DFT results

Compound & Space group & Case & Theory & V/N [Å³ per atom] & experiment \\
\hline
IrCoGe$_{2}$ & #26 & - & r²SCAN & 14 & - \\
B-tantalum(V) oxide & #15 & -1.5% biaxial strain in the (001) plane & PBEsol & 12 & unstrained Ta2O5 (Pmmm): volume = 12.73 Å³/atom (diffraction) \\
HfRuAl2 & I-4m2 & - & PBEsol & 15 & - \\
2H-silicon carbide & - & - & GFN1-xTB (tight binding) & 11 & volume = 10.34 Å³/atom (diffraction) \\
Ti$_{2}$YN$_{3}$ & #139 & at 3 GPa & revTPSS & 11 & - \\
Sn$_{6}$Si$_{3}$Ge & #160 & at 3 GPa & r²SCAN & 28 & - \\
ReBa$_{2}$H$_{7}$ & #8 & +0.8% biaxial strain in the (001) plane & PBEsol & 14 & - \\
PtLaAsF & #129 & - & PBEsol & 18 & - \\
RbK3Tl2I6 & C2 & - & PET-MAD-S 1.6 (machine-learned potential) & 45 & - \\
PdBaO$_{3}$ & #221 & - & vdW-DF-C09 & 13 & - \\
Zn$_{2}$La$_{2}$PSbO$_{2}$ & #99 & +3% uniaxial strain along [100] & r²SCAN & 20 & - \\
V$_{2}$LuLaO$_{8}$ & #119 & - & r2SCAN+D3(BJ)-ATM & 14 & - \\
TiMoCu & P4/nmm & - & PBEsol & 14 & - \\
MnP-type ZrTe & Pnma & - & r²SCAN & 25 & volume = 24.20 Å³/atom (293 K, diffraction) \\
BaWS4 & I41/amd & - & LDA & 30 & - \\
Zn$_{3}$Cd$_{2}$Se$_{3}$Te$_{2}$ & #160 & -1% biaxial strain in the (11-20) plane & PET-OMat-S (machine-learned potential) & 28 & - \\
GaSb4As5 & Cm & - & PBEsol & 32 & - \\
RhCoIr$_{2}$Ba$_{2}$B$_{4}$ & #21 & - & PBEsol & 17 & - \\
Al$_{3}$Ga$_{2}$N$_{5}$ & #139 & at 2 GPa & PET-OMAD-S (machine-learned potential) & 9 & - \\
AlGa$_{3}$N$_{2}$P$_{2}$ & #38 & - & HSE06 & 15 & - \\
Ti6In2C & P4/mmm & - & MACE-MPA-0 (machine-learned potential) & 16 & - \\
In$_{2}$Al$_{2}$As$_{3}$Bi & #25 & - & PBEsol & 27 & - \\
V$_{5}$TaC$_{3}$ & #146 & - & PET-MAD-S 1.6 (machine-learned potential) & 11 & - \\
Ga$_{4}$N$_{2}$AsSb & #25 & - & r²SCAN & 18 & - \\